Compound & Space group & System & Theory & Remark & Result & expt. \\
\hline
TaC & P-6m2, #187 & at the lattice parameters of TaN & DFT-PBEsol & - & density of states within about 0.2 eV of the Fermi level 0.714 states/eV per atom; mean Fermi velocity 4.190 10⁵ m/s; shear modulus (Hill average) 170.3 GPa; Young's modulus (Hill average) 446.5 GPa; elastic constant C11 651.2 GPa; elastic constant C12 280.3 GPa & unstrained TaC (Fm-3m): shear modulus = 216 GPa (room-temperature experiment of Brown et al. 1966), Young's modulus = 560 GPa \\
AgO & P42/mmc, #131 & (001) biaxial strain, ε = -0.75% & DFT-r2SCAN & - & density of states within about 0.2 eV of the Fermi level 0.447 states/eV per atom; mean Fermi velocity 3.513 10⁵ m/s; energy relative to the unstrained cell 0.700 meV/atom; mean in-plane stress, positive in tension -0.803 GPa & - \\
MgZnO2 & P3m1 & - & DFT-PBEsol & - & hole mass (harmonic mean over directions) 0.870 m_e & - \\
NaS & Pm-3m, #221 & at p = 6 GPa & DFT-PBEsol & doubtful: it includes the strain energy of another functional's geometry & enthalpy relative to the P63/mmc structure 270.1 meV/atom & - \\